First-principles data

GGA-PBE gives hexagonal Tl3Cl2Br (P-6m2) an elastic tensor component C13 of 14.20 GPa, an elastic tensor component C33 of 32.89 GPa and an elastic tensor component C44 of 7.55 GPa.
GGA-PBE gives orthorhombic In4TeSe2S (Fmm2) (remark: without LO-TO splitting) an ω_max(Γ) of 282 cm⁻¹.
GGA-PBE predicts that cubic BaSrNb2O6 (Fm-3m) has a mean density of states in a window of roughly ±0.2 eV centred on E_F of 0.265 states/eV per atom.
GGA-PBEsol predicts that monoclinic MnFe3Co4 (Cm) (+0.8% (001) biaxial strain) has a unit cell dimension a of 4.886 Å, a cell length b of 7.957 Å, a cell length c of 4.829 Å, a density of 8.611 g cm⁻³, an average nearest-neighbor distance of 2.404 Å and a minimum distance from Fe to its nearest neighbors of 2.405 Å.
PET-OMat-S+D3(BJ) (machine-learned potential) gives trigonal In2Ga2SSe3 (P3m1) (under biaxial strain of +4.5% in the (0001) plane, other dimensions fixed) (remark: without LO-TO splitting) an ω_max(Γ) of 259 cm⁻¹.
PBE+D3(BJ) predicts that WSeS (P-6m2) (-2.4% biaxial strain in the (0001) plane) has a unit cell dimension a of 3.139 Å, a cell length c of 25.16 Å, a density of 9.125 g cm⁻³, an average nearest-neighbor distance of 2.449 Å, a minimum distance from Se to its nearest neighbors of 2.514 Å and a d_max from Se to its first coordination shell of 2.520 Å.
GGA-PBE predicts that rhombohedral Mg5Hg3S4Se4 (R3m) (under biaxial strain of +3% in the (0001) plane, other dimensions fixed) has an average nearest-neighbor distance of 2.596 Å, a minimum distance from Mg to its nearest neighbors of 2.490 Å and a d_max from Mg to its first coordination shell of 2.641 Å.
DFT-LDA predicts that InVSe4 (P21/c) (spins ferromagnetic) has a mean density of states in a window of roughly ±0.4 eV centred on E_F of 0.594 states/eV per atom, a spin polarisation of the electronic states near the Fermi level of 13.11 % and a largest atomic spin magnetic moment of 1.197 μ_B.
PET-OMAD-S (machine-learned potential) gives rock-salt TiC (Fm-3m) an E_f of -0.93 eV/atom. In experiments on TiC (Fm-3m), the formation enthalpy is -43.85 kcal/mol (cubic).
PET-OMAD-S (machine-learned potential) predicts that orthorhombic GeSiO4 (Cmmm) (+1.6% strain applied along the [100] axis) has a strain energy per atom of 3.234 meV per atom and a σ_uniaxial (tensile > 0) of 7.293 GPa.
PET-OMAD-S (machine-learned potential) gives PdZnPb8 (C222) (+2.4% biaxial strain in the (010) plane, other dimensions held) a strain energy per atom of 7.880 meV per atom and a half-trace of the in-plane stress tensor (compression negative) of 1.765 GPa.
GGA-PBEsol gives tetragonal CuSe3 (P4/mmm) a density of 5.973 g cm⁻³, an average nearest-neighbor distance of 2.398 Å, a unit cell dimension a of 2.719 Å, a cell length c of 11.30 Å and a mean bond length between the Cu site and its 6 nearest neighbours of 2.576 Å.
PET-OMAD-S (machine-learned potential) predicts that trigonal Hf2MoN3 (P-3m1) has a lowest optical phonon frequency at Γ (imaginary shown as negative) of 102.9 cm⁻¹.
HSE06@PBE predicts that BaPbSn2O6 (P4/nbm) has a theoretical bandgap of 2.29 eV.
r²SCAN gives orthorhombic SrFeOTe (Cmcm) a total magnetic moment per atom of 0.96 μB/atom.
DFT-LDA gives trigonal Hg2SeTe (P3m1) an average volume per atom of 31.0 Å3/atom.
GGA-PBEsol predicts that orthorhombic Rb2MnSe2 (Ibam) (+2.4% (100) biaxial strain) has a largest atomic spin magnetic moment of 4.136 μ_B.
PBE+U gives monoclinic Ba3CuVO6 (C2/c) an average volume per atom of 15.8 Å3/atom.
PET-OMAD-S (machine-learned potential) predicts that cubic TiS2 (Fd-3m) (remark: without LO-TO splitting) has an ω_max(Γ) of 367 cm⁻¹.
GGA-PBEsol gives SnGeO4 (Pmmm) (remark: doubtful: it includes the strain energy of another functional's geometry) an E_f of -1.68 eV/atom.
GGA-PBEsol predicts that cubic RbCdF3 (Pm-3m) (+0.75% shear strain between [001] and [110]) (remark: doubtful) has a directionally averaged hole effective mass (harmonic mean) of 1.017 m0.
rigid-ion Morse (force field) predicts that TiO2 (Fd-3m) (+1.5% biaxial strain in the (001) plane) has an average volume per atom of 23.4 Å3/atom. Experimentally, unstrained TiO2 (P42/mnm) has a volume of 10.41 Å³/atom (diffraction).
r²SCAN predicts that InP has a directionally averaged hole effective mass (harmonic mean) of 0.166 m0 and a melting point of 1340 K. In experiments on it, the hole mass is 0.64 m_e and the melting point is 1335 K (CRC Handbook value).
PBE0@PBE gives cubic Mg4Se3S (Pm-3m) a theoretical bandgap of 3.45 eV.